{"compound": "Sr3Au2In7", "space_group": "C2/m", "system": "Sn substituting for In (7-fold site), 1 in 21", "method": "HSE06", "density of states within about 0.4 eV of the Fermi energy [states/eV per atom]": 0.353}
{"compound": "As4Cd6K3P2Rb3", "space_group": "No. 12", "method": "PBEsol", "alloy formation enthalpy from the P-3m1 parent compounds RbKCd2P2 and RbKCd2As2 [meV per atom]": 0.798}
{"compound": "ScCu6Si2", "space_group": "P4/mmm", "system": "neutral O interstitial, 36-atom cell", "method": "r2SCAN", "density of states within about 0.4 eV of the Fermi energy [states/eV per atom]": 0.316}
{"compound": "Mg3O7Zn4", "space_group": "No. 44", "system": "neutral zinc-site vacancy (site 2 of 2), 28-atom cell", "method": "PBEsol+D3(BJ)", "M_tot per cell [Bohr magnetons]": 2, "maximum atom-resolved spin moment [Bohr magnetons]": 0.423}
{"compound": "Pd5Bi2", "space_group": "P-1", "system": "neutral Pd vacancy (site 2 of 4), 28-atom cell", "method": "r2SCAN", "density of states within about 0.4 eV of the Fermi energy [states/eV per atom]": 0.465}
{"compound": "cubic HgTe", "space_group": "No. 216", "system": "antimony substituting for mercury, 25% Sb", "method": "mBJ", "theoretical max. energy gap near EF [eV]": 0.422, "theoretical HOMO-LUMO gap [eV]": 0.000, "measured": "undoped HgTe (F-43m): band gap = 0 eV (a semimetal, at an unstated temperature)"}
{"compound": "Ni2Si", "space_group": "Pmmn", "system": "(010) surface, 7.5 Å film", "method": "rev-vdW-DF2", "remark": "doubtful: it includes the strain energy of another functional's geometry", "surface energy per unit area [J/m2]": 2.1}
{"compound": "4Hc-Se2Ta", "space_group": "No. 186", "system": "tin substituting for selenium (site 1 of 4), 1 in 24", "method": "HSE06+D3(BJ)", "remark": "doubtful: it includes the strain energy of another functional's geometry", "energy of substitution [eV]": 1.7}
{"compound": "baddeleyite-type O2Ti", "system": "(010) surface plane, 9.7 Å film", "method": "LDA", "theoretical Eg (direct) [eV]": 2.013, "measured": "bulk O2Ti (anatase, I41/amd): smallest direct gap = 3.5 eV"}
{"compound": "F6ReZn", "space_group": "No. 148", "system": "(11-20) surface plane, 12.9 Å film", "method": "r2SCAN", "net magnetization [μB/atom]": 0.4}
{"compound": "post-perovskite GeMgO3", "space_group": "No. 63", "system": "(110) surface plane, 8.1 Å film", "method": "PBEsol", "ionization energy [eV]": 6.2}
{"compound": "FeO3Sr2", "space_group": "No. 71", "system": "(001) surface plane, 12.4 Å film", "method": "r2SCAN", "average distance from each atom to its closest neighbor [Å]": 2.171, "z_max − z_min of the slab's atomic positions [Å]": 10.41, "minimum interatomic distance [Å]": 1.960}